Calculated properties

Q: What does PBE+D3(BJ) give for a two-dimensional (2D) nanosheet of RhAsI (space group No. 156) (1 monolayer)?
A: The cleavage energy Ecl is 0.8 J/m2.

Task: estimate the r2SCAN result for a neutral vacant Si site (next to 3 Ge and 1 Sn) in ordered Sn₀.₅Ge₀.₁Si₀.₄ (space group No. 8) (relative to the pure elements, supercell of 30 atoms) (remark: doubtful: it includes the strain energy of another functional's geometry).
Answer: E_form -0.4 eV

Task: estimate the PBE+D3(BJ) result for Hf₂ZrTiS₈ (space group No. 12).
Answer: directional harmonic mean hole mass ⟨1/mh*⟩⁻¹ 0.587 m_0

In experiments on NaBr (Fm-3m), the electron affinity is 0.4 eV (experimental parameter quoted from the review by Poole et al.).
Q: What does r2SCAN give for the (110) surface plane of NaCl-type sodium bromide (thickness t = 6.3 Å)?
A: The electron affinity is 1.9 eV.

Task: estimate the LDA result for Hg₃ZnSe₂TeS (space group No. 6).
Answer: formation enthalpy -0.3 eV per atom

Q: What does PBE give for the (101̄0) surface plane of Zr₃Te₂S (space group No. 155) (thickness t = 7.4 Å)?
A: The surface energy per unit area is 1.0 J/m2.

Q: What does PBE+D3(BJ) give for a neutral H interstitial in ordered In₀.₅Ga₀.₅Se (space group No. 187) (32 atoms per supercell)?
A: The displacement d_max of the most displaced host atom is 0.509 angstrom.

Task: estimate the PBE result for a neutral vacant Ba site in Ba₂TiSnO₆ (space group No. 225) (relative to the pure elements, supercell of 30 atoms) (remark: doubtful: it includes the strain energy of another functional's geometry).
Answer: E_form 8.3 eV